Simulation summary

Task: estimate the DD-r²SCANH result for ordered KNaSe0.5Te0.5 (#99).
Answer: calculated band gap 3.72 eV

Q: What does HSE03 give for TaHfVC3 (#107)?
A: The calculated band gap is 0.00 eV.

Task: estimate the HSE12s result for NbNaK2O4(100) surface (#82) (11.4 Å thick).
Answer: calculated band gap 4.85 eV

Q: What does PBEsol give for RhRu5Ta6 (#12)?
A: The calculated band gap is 0.00 eV.

Q: What does WC give for TlHgCl(100) surface (#129) (4.4 Å thick)?
A: The calculated band gap is 2.68 eV.

Task: estimate the LDA result for a (100) film of WPd3 (about 9 Å thick ({0001} on the underlying hexagonal axes)).
Answer: calculated band gap 0.00 eV

Q: What does HSE06 give for CSn2Pb (Pmn21)?
A: The calculated band gap is 0.00 eV.

Q: What does HSE06 give for a (110)-oriented film of Al4CoIr5 (t ≈ 8 Å, outermost Co atoms replaced with Rh)?
A: The calculated band gap is 0.00 eV.

Q: What does HSE06 give for Ga2NiRh3(11-20) surface (#164) (6.3 Å thick)?
A: The calculated band gap is 0.00 eV.

In experiments on bulk CuGeO3 (Pmma), the optical gap is 3.5 eV (roughly, at an unstated temperature, from the absorption edge).
Task: estimate the HSE03 result for a 2D sheet of orthorhombic CuGeO3 (thickness 1 layer) (remark: not the ground state).
Answer: calculated band gap 3.02 eV

Experiment gives CaC12 (simple cubic) a band gap of 0 eV (a metal, no gap).
Q: What does HSE12s give for CaC12 (#191)?
A: The calculated band gap is 0.00 eV.

Task: estimate the HSE06 result for the (100) surface of SrTcO3 (C2/m) (18.2 Å film).
Answer: calculated band gap 1.53 eV

Q: What does r²SCAN give for W4Ti(100) surface (#87) (10.6 Å thick)?
A: The calculated band gap is 0.00 eV.

Q: What does PBEsol give for the (100) surface of TiV2N (P4/nmm) (4.5 Å film)?
A: The calculated band gap is 0.00 eV.

Task: estimate the HSE06 result for Ag2SiSe3(100) surface (#36) (18.0 Å thick).
Answer: calculated band gap 1.95 eV

Task: estimate the HSE06 result for PdRh2Si2 (#127).
Answer: calculated band gap 0.00 eV

Task: estimate the HISS result for ordered Cd0.5Hg0.5S (#122).
Answer: calculated band gap 1.64 eV

Q: What does HSE06 give for MoV2O6(001) surface (#136) (12.3 Å thick)?
A: The calculated band gap is 0.00 eV.

Task: estimate the HSE06 result for ordered Fe3Ni4Al0.5Ga0.5 (#65).
Answer: calculated band gap 0.00 eV

Task: estimate the HSE06 result for ordered Si0.375Ge0.625O2 (#1).
Answer: calculated band gap 5.91 eV

Q: What does HSE06 give for a (010)-oriented film of VCa2O4 (≈14-Å-thick layer with the outermost Ca substituted by Sr, indices in the ordered crystal's lattice basis)?
A: The calculated band gap is 2.54 eV.

Task: estimate the HSEsol result for LuNa3Cl6 (#148).
Answer: calculated band gap 6.71 eV

Q: What does LDA give for Cu3MnN (#221)?
A: The calculated band gap is 0.00 eV.

Q: What does HSE06 give for GaAl4N3As2 (#1)?
A: The calculated band gap is 1.84 eV.

Q: What does HSE06 give for ordered Cs0.5Rb1.5Te0.5S0.5Se2 (#8)?
A: The calculated band gap is 1.88 eV.

Task: estimate the HSEsol result for Au2PdMg8(001) surface (#71) (12.5 Å thick).
Answer: calculated band gap 0.00 eV

As measured, InAs0.5Sb0.5 (alloy, zinc blende, F-43m) has a band gap of 0.11 eV (film, 5 K, magneto-infrared transmission).
Q: What does mBEEF give for ordered InAs0.5Sb0.5(100) surface (#129) (5.7 Å thick)?
A: The calculated band gap is 0.00 eV.

Task: estimate the HSE06 result for Cu2NbZr3(101) surface (#123) (9.3 Å thick).
Answer: calculated band gap 0.00 eV

Task: estimate the HSE12s result for NbRbCl6 (#166).
Answer: calculated band gap 3.34 eV

Q: What does PBEsol give for Ni2Ca2Ge (#15)?
A: The calculated band gap is 0.00 eV.

Task: estimate the PBEsol result for SnHgAg2SeSTe2 (#8).
Answer: calculated band gap 0.00 eV

Q: What does PBEsol give for AlZnCuNi(110) surface (#99) (8.2 Å thick)?
A: The calculated band gap is 0.00 eV.